First-principles data

Formula, Space group, Case, Method, K0 [GPa], expt.
NiAlPb, #216, -, WC, 94, -
Fe2Al3, #139, -, DFT-PBEsol, 165, -
YSc2As3, I4/mmm, -, DFT (r2SCAN), 87, -
Ga2Al2PSb3, #5, on the lattice of Ga2Al2AsSb3, DFT (r2SCAN), 54, -
MoCr4In, #216, on the lattice of MoCr4Al, hybrid DFT (HSE06), 309, -
Sn2TeO5, #114, -, SevenNet-0 (machine-learned potential), 14, -
Ca2Au2AsSb, #156, -, MACE-MPA-0 (machine-learned potential), 50, -
B20 CoSi, P213, -, PET-OMAD-S (machine-learned potential), 226, bulk modulus = 207 GPa
CrNi3, #47, -, MACE-MPA-0 (machine-learned potential), 205, -
Bi2O5, C2/c, -, MACE-MPA-0 (machine-learned potential), 71, -
Lu4Co2NiZn, #166, -, DFT-PBEsol, 103, -
HfRhPdZn, I-4m2, -, PET-OMat-S (machine-learned potential), 167, -
Ta7Ir, #229, -, DFT-PBEsol, 229, -
Zr4Ga3Al, Pmm2, -, DFT-PBEsol, 120, -
Ti2Ag2CoCuAl2, #115, -, DFT (LDA), 161, -
HfSc5Ru8In2, #10, -, MACE-MPA-0 (machine-learned potential), 144, -
W, Pm-3n, -, MACE-MPA-0 (machine-learned potential), 292, "W (bcc, Im-3m): bulk modulus = 311 GPa"
KScBi2O6, R3, -, SevenNet-0 (machine-learned potential), 87, -
Nb3Cr2Mo4, #164, -, DFT (r2SCAN), 231, -
CuGa2Te4, #121, started as I-42m, DFT-PBEsol, 37, -
Ta2RhPt, #65, -, MACE-MPA-0 (machine-learned potential), 253, -
BeAl2SiN4, #121, -, PET-OMat-S (machine-learned potential), 204, -
Cs2AgCuTe2, #187, -, DFT-PBEsol, 29, -
RbAgF6, R-3, -, PET-MAD-S 1.6+D3(BJ) (machine-learned potential), 24, -
RbNiF6, #166, -, SevenNet-l3i5 (machine-learned potential), 32, -
PrLi2In, #225, -, DFT-PBEsol, 39, -
PdTl2F6, #164, -, DFT-PBEsol, 30, -
kotulskite (palladium monotelluride), #194, -, DFT-PBEsol, 117, -
U2NiCdSn2, #187, -, PET-OMat-S (machine-learned potential), 83, -
InScN2, #164, -, PET-OMat-S (machine-learned potential), 141, -
LaPdCuZn, R3m, -, hybrid DFT (HSE06), 73, -
Fe2Mn, #12, -, PET-OMat-S (machine-learned potential), 145, -